We ran mBJ on HfSn3O8 (C222) (on the lattice of HfTi3O8) and found that its average electron effective mass is 0.45 m_e.
We ran r²SCAN on cubic VCoSi (No. 216) ((001) plane strained biaxially by +3%) and found that its strain energy per atom is 26.82 meV atom⁻¹ and its mean in-plane stress σ$_{∥}$ (positive = tensile) is 10.62 GPa.
When tetragonal FeCo$_{3}$PtNi$_{3}$ (No. 115) (uniaxially strained by +1.6% along [001]) is calculated with GGA-PBE, the net spin moment is 1.24 μ_B/atom.
When h-boron nitride (uniaxially strained by +0.8% along [1$\bar{1}$00]) is calculated with rev-vdW-DF2, the lattice constant a is 2.524 angstrom, the lattice parameter c is 6.550 angstrom, the density is 2.292 g cm⁻³, the average nearest-neighbor distance ⟨d$_{NN}$⟩ is 1.452 angstrom, the minimum distance from N to its nearest neighbors is 1.452 angstrom and the longest N–neighbour distance in the first coordination sphere is 1.458 angstrom. When unstrained BN (P63/mmc) is measured, a = 2.504, c = 6.66 Å. When unstrained BN (hexagonal, P63/mmc) is measured, the density is 2.2 g/cm³.
We ran LAK on monoclinic Mg$_{3}$Zn$_{5}$Se$_{8}$ (No. 6) and found that its calculated lowest direct band-gap energy E$_{dir}$ is 2.765 eV.
We ran GGA-PBEsol on YMg2 (P6/mmm) (remark: without LO-TO splitting) and found that its maximum zone-center phonon frequency (no LO-TO splitting) is 256 1/cm.
When rhombohedral antimony is calculated with DFT-LDA (remark: without LO-TO splitting), the maximum zone-center phonon frequency (no LO-TO splitting) is 142 1/cm. When it is measured, the highest zone-centre phonon is 150.1 cm⁻¹ (rhombohedral beta-antimony, Raman microscopy).
We ran GGA-PBE on monoclinic SnGe (No. 13) and found that its calculated band gap is 0.00 eV.
We ran GGA-PBEsol on monoclinic ScGa$_{2}$AlN$_{4}$ (No. 6) (remark: doubtful: it includes the strain energy of another functional's geometry) and found that its formation energy is -1.01 eV per atom.
When IrNi3Si8 (Cmmm) is calculated with GFN1-xTB (tight binding) (remark: without LO-TO splitting), the maximum zone-center phonon frequency (no LO-TO splitting) is 290 1/cm.
We ran MACE-MPA-0 (machine-learned potential) on baddeleyite titanium dioxide and found that its atomic volume is 10.0 Å3/atom. When TiO2 (P21/c) is measured, the volume is 8.68 Å³/atom (diffraction).
We ran LDA+SOC on hexagonal zirconium disulfide (No. 194) (remark: doubtful) and found that its density of states within about 0.2 eV of the Fermi energy is 0.220 states/eV per atom.
When monoclinic YGaAlN$_{3}$ (No. 4) is calculated with GGA-PBE, the density is 4.810 g cm⁻³ and the average nearest-neighbor distance ⟨d$_{NN}$⟩ is 1.973 angstrom.
We ran GGA-PBEsol on rock-salt niobium monocarbide (No. 225) and found that its bulk elastic modulus is 322 GPa. When it is measured, the bulk modulus is 300 GPa (room-temperature experiment of Brown et al. 1966).
We ran r2SCAN+rVV10 on monoclinic Ge$_{9}$Si$_{2}$C$_{5}$ (No. 6) (remark: doubtful: it relaxed to a cell whose proportions differ from the given one's by over 8%) and found that its density of states within about 0.4 eV of the Fermi energy is 0.195 states/eV per atom.
When monoclinic Sb$_{2}$RuAlO$_{6}$ (No. 12) is calculated with GGA-PBE (remark: doubtful: it includes the strain energy of another functional's geometry), the formation energy is -1.25 eV per atom.
We ran GGA-PBEsol on PdBi (P63/mmc) and found that its density of states within about 0.2 eV of the Fermi energy is 0.480 states/eV per atom and its mean magnitude of the group velocity on the Fermi surface is 8.575 10⁵ m/s.
We ran r²SCAN on orthorhombic SnWO$_{5}$ (No. 31) (under an applied pressure of 3 GPa) and found that its atomic volume is 13.8 Å3/atom.
When Pb2TiSnO6 (P4mm) (+3.6% biaxial strain in the (110) plane) is calculated with MACE-MPA-0 (machine-learned potential), the strain energy per atom is 18.40 meV atom⁻¹ and the mean in-plane stress σ$_{∥}$ (positive = tensile) is 5.476 GPa.
When trigonal magnesium silicon nitride (No. 156) is calculated with GGA-PBE, the C$_{33}$ is 309.2 GPa, the C$_{44}$ is 58.89 GPa, the Poisson's ratio (Voigt–Reuss–Hill average) is 0.268, the isotropic aggregate V$_{P}$ is 9.243 km s⁻¹, the polycrystalline shear wave velocity is 5.204 km s⁻¹ and the Debye temperature from elastic constants is 772.8 K. Measurements on MgSiN2 (Pna21) find a Poisson's ratio of 0.237 (ceramic), a longitudinal speed of sound of 10.33 km/s (polycrystal), a transverse speed of sound of 5.99 km/s (polycrystal) and a Debye temperature of 900 K (polycrystal, from elastic constants).
We ran GGA-PBEsol on a 2D form of bismuth telluride and found that its lattice constant a is 4.346 angstrom, its average nearest-neighbor distance ⟨d$_{NN}$⟩ is 3.080 angstrom and its distance between the outermost atomic planes is 7.506 angstrom.
When cubic NbTaMo$_{2}$ (No. 225) is calculated with PET-OMat-S (machine-learned potential), the isotropic aggregate V$_{P}$ is 5.064 km s⁻¹, the polycrystalline shear wave velocity is 2.237 km s⁻¹ and the Debye temperature from elastic constants is 293.0 K.
When Mn2RuO4 (Cmce) is calculated with PBE+U, the largest atomic spin magnetic moment is 4.590 μ_B.
We ran GGA-PBE on rhombohedral Hf$_{2}$Ti$_{3}$O$_{10}$ (No. 166) (under an applied pressure of 15 GPa) and found that its atomic volume is 9.5 Å3/atom.
We ran GGA-PBEsol on TaVO5 (Pnma) (-2.4% biaxial strain in the (001) plane) and found that its calculated band gap is 2.11 eV.
We ran GGA-PBE on rhombohedral Ni$_{4}$GeSi$_{3}$ (No. 146) and found that its formation energy is -0.32 eV per atom.
When orthorhombic MgGaAlO$_{4}$ (No. 74) is calculated with r²SCAN, the calculated band gap is 4.70 eV.
When monoclinic Cd$_{3}$ZnTe$_{4}$ (No. 8) ((001) plane strained biaxially by -1.5%) is calculated with bond-order (force field), the atomic volume is 31.8 Å3/atom.
We ran GGA-PBEsol on epsilon-iron monosilicide (remark: doubtful: the gap is so narrow that the bands may be crossed or inverted) and found that its calculated band gap is 0.13 eV. In experiments on it, the band gap is 0.07 eV (cubic B20, single crystal, infrared reflectivity).
When alpha′-NaV$_{2}$O$_{5}$ (under an applied pressure of 3 GPa) is calculated with GGA-PBEsol, the atomic volume is 11.3 Å3/atom. When NaV2O5 (Pmmn) at ambient pressure is measured, the volume is 12.25 Å³/atom (295 K, diffraction).
We ran r²SCAN on monoclinic YSc$_{4}$N$_{5}$ (No. 12) and found that its atomic volume is 12.1 Å3/atom.
When orthorhombic Ta$_{2}$AsP (No. 44) is calculated with r²SCAN, the density of states within about 0.2 eV of the Fermi energy is 0.124 states/eV per atom.